Simulation summary

| Crystal | Symmetry | Case | Theory | Remark | Result | measured |
|---|---|---|---|---|---|---|
| triclinic TeICl | P1 | - | r2SCAN+D3(BJ) | doubtful | lattice constant b 6.700 Å | - |
| Ba2PtAu | Amm2 | at 3 GPa | r2SCAN | doubtful: two programs disagree under PBEsol | lattice constant b 4.335 Å; longest distance from Pt to its first shell of neighbours 3.352 Å | - |
| orthorhombic CSe | Pnma | - | r2SCAN+D3(BJ) | doubtful | lattice constant b 6.562 Å; lattice constant c 4.132 Å | - |
| orthorhombic Al3B2As5 | Imm2 | - | r2SCAN | doubtful: two programs disagree under PBEsol | lattice constant b 18.71 Å | - |
| monoclinic Ag3ZrF7 | Cm | - | r2SCAN | doubtful: two programs disagree under PBEsol | lattice constant b 7.616 Å | - |
| orthorhombic O | Cmme | - | HSE06+D3 | doubtful: two programs disagree under rVV10 | lattice constant b 7.989 Å; lattice constant c 4.251 Å; mean distance to the nearest neighbour 1.207 Å | - |
| Sb2O3 | Pccn | - | r2SCAN | doubtful: two programs disagree under PBEsol | lattice constant b 12.52 Å | a = 4.891, b = 12.43, c = 5.406 Å (beta, orthorhombic valentinite, 20 K, powder neutron diffraction, on the paper's own axes) |
| monoclinic GaSCl | P21/m | - | r2SCAN+D3(BJ) | - | lattice constant b 3.653 Å; lattice constant c 7.392 Å; density 3.151 g/cm³; mean distance to the nearest neighbour 2.185 Å; β of the conventional cell 91.05 ° | - |
| HgMoO4 | C2/c | +2.4% uniaxial strain along [100] | r2SCAN | - | lattice constant b 6.010 Å; lattice constant c 5.114 Å; density 7.279 g/cm³; mean distance to the nearest neighbour 1.853 Å; shortest distance from O to its first shell of neighbours 1.724 Å; longest distance from O to its first shell of neighbours 2.416 Å | HgMoO4 (C2/c): a = 11.282, b = 6.055, c = 5.154 Å (structure determination, on the paper's own axes) |
| orthorhombic PtNO2F6 | Cmmm | under 3 GPa | r2SCAN+D3(BJ) | - | lattice constant b 6.751 Å; lattice constant c 5.437 Å; density 5.096 g/cm³; mean distance to the nearest neighbour 1.656 Å; shortest distance from F to its first shell of neighbours 1.879 Å; longest distance from F to its first shell of neighbours 1.896 Å | - |
| C2ClNO | P-1 | - | r2SCAN+D3(BJ) | - | lattice constant b 6.692 Å; density 1.720 g/cm³; mean distance to the nearest neighbour 1.284 Å; shortest distance from Cl to its first shell of neighbours 1.736 Å; longest distance from Cl to its first shell of neighbours 1.736 Å | - |
| orthorhombic VNO2F6 | Cmmm | under 1 GPa | r2SCAN+D3(BJ) | doubtful | lattice constant b 6.553 Å; shortest distance from N to its first shell of neighbours 1.114 Å; longest distance from N to its first shell of neighbours 1.114 Å; change in volume -4.512 % | - |
| monoclinic ScSbTi4O11 | Cm | - | r2SCAN | - | lattice constant b 3.695 Å; lattice constant c 9.942 Å; density 4.352 g/cm³; mean distance to the nearest neighbour 1.886 Å; β of the conventional cell 131.9 °; shortest distance from Sc to its first shell of neighbours 1.955 Å | - |
| triclinic V2O5 | P-1 | - | rVV10 | - | lattice constant b 6.621 Å; density 3.274 g/cm³; mean distance to the nearest neighbour 1.686 Å | V2O5 (rhombic, Pmmn): density = 3.357 g/cm³ (291 K) |
| monoclinic In4SnO8 | C2/m | ε_[001] = -2.4%, uniaxial | r2SCAN | - | lattice constant b 3.351 Å; lattice constant c 10.10 Å; density 6.261 g/cm³; mean distance to the nearest neighbour 2.048 Å; shortest distance from Sn to its first shell of neighbours 2.006 Å; longest distance from Sn to its first shell of neighbours 2.127 Å | - |
| monoclinic GeTiO4 | Cc | -2% equibiaxial strain in (100) | r2SCAN | doubtful | lattice constant b 9.292 Å; lattice constant c 8.956 Å | - |
| Fe2As2O7 | C2/m | - | PBEsol | doubtful | lattice constant b 8.455 Å; lattice constant c 5.034 Å; mean distance to the nearest neighbour 1.796 Å | - |
| orthorhombic GeO2 | Ima2 | ε_[100] = -2%, uniaxial | r2SCAN | - | lattice constant b 8.526 Å; lattice constant c 5.108 Å; density 2.990 g/cm³; mean transverse strain 1.442 % | unstrained GeO2 (phase not stated): density = 4.25 g/cm³ |
| monoclinic CaV2O6 | C2/m | -4.5% equibiaxial strain in (001) | r2SCAN | - | lattice constant b 3.472 Å; lattice constant c 7.417 Å; density 3.238 g/cm³; mean distance to the nearest neighbour 1.763 Å; shortest distance from O to its first shell of neighbours 1.617 Å; longest distance from O to its first shell of neighbours 2.054 Å | CaV2O6 (C2/m): a = 10.049, b = 3.671, c = 7.033 Å (powder XRD, on the paper's own axes) |
| triclinic AgGaCl3Br | P1 | ε_[100] = +1%, uniaxial | HSE06 | doubtful: two programs disagree under PBEsol | lattice constant b 6.230 Å | - |
| AlSb3S2Se4 | Cm | - | HSE06 | doubtful: two programs disagree under PBEsol | lattice constant b 7.408 Å | - |
| monoclinic SeS2 | C2 | ε_[010] = +1%, uniaxial | r2SCAN+D3(BJ) | doubtful: two programs disagree under rev-vdW-DF2 | lattice constant b 4.379 Å | - |
| InAu2AsS4 | P1 | - | PBEsol | - | lattice constant b 6.144 Å; lattice constant c 6.577 Å; density 6.207 g/cm³; mean distance to the nearest neighbour 2.321 Å; shortest distance from As to its first shell of neighbours 2.307 Å; longest distance from As to its first shell of neighbours 2.347 Å | - |
| VF2Cl2 | P2/c | at 3 GPa | r2SCAN+D3(BJ) | doubtful: two programs disagree under rVV10 | lattice constant b 7.273 Å; shortest distance from F to its first shell of neighbours 1.869 Å; longest distance from F to its first shell of neighbours 1.869 Å | - |